Calculated properties

Sb4S3Te3 [C2/m] (+2.4% uniaxial strain along [001], other dimensions held) was studied in SevenNet-0+D3(BJ) (machine-learned potential), where its total energy per atom referenced to zero strain equals 2.266 meV/atom and its σ (uniaxial, tension positive) equals 1.060 GPa.
Within DFT (PBE), ordered Hf0.75Zr0.25O2 [P-1, triclinic] is found to have a ΔE_f of -3.5 eV atom⁻¹.
ordered AlP0.5As0.5 [R3m, rhombohedral] was studied in SevenNet-l3i5 (machine-learned potential), where its lowest Γ-point phonon frequency excluding acoustic modes (imaginary reported as negative) equals 63.80 cm-1.
SrCaTi2O6 [P4/mmm, tetragonal] (at the lattice parameters of SrCaZr2O6) was studied in revPBE (remark: doubtful), where its harmonic average of the effective mass of holes over crystal directions equals 1.375 m_e.
Within DFT (PBE), InGaO3 [P63/mmc] is found to have a ΔE_f of -1.7 eV atom⁻¹.
When ThAu2 (P6/mmm) is measured, the volume is 22.25 Å³/atom (diffraction). ThAu2 [P6/mmm] was studied in r2SCAN+rVV10, where its volume equals 22 Å^3/atom.
Zn4S2SeTe [Pmm2, orthorhombic] ((010) in-plane biaxial strain of -3%) was studied in DFT (PBEsol), where its m_e* equals 0.13 m_e.
Pt3CoAl4 [R3] was studied in PET-OMat-S (machine-learned potential), where its volume equals 14 Å^3/atom.
Au3CuSn4 [P2/m, monoclinic] (uniaxial strain ε = -3% along [001]) was studied in DFT (PBEsol), where its volume equals 21 Å^3/atom.
Within PET-OMat-S (machine-learned potential), HfNbC2 [R-3m, rhombohedral] is found to have a volume of 12 Å^3/atom.
InB2PAs2 [P3m1, trigonal] was studied in DFT (r2SCAN) (remark: doubtful: the gap is so narrow that the bands may be crossed or inverted), where its calculated lowest direct bandgap equals 0.480 eV.
Na4FeO3 [Cc, monoclinic] (nonmagnetic calculation) was studied in mBJ, where its calculated lowest direct bandgap equals 2.785 eV.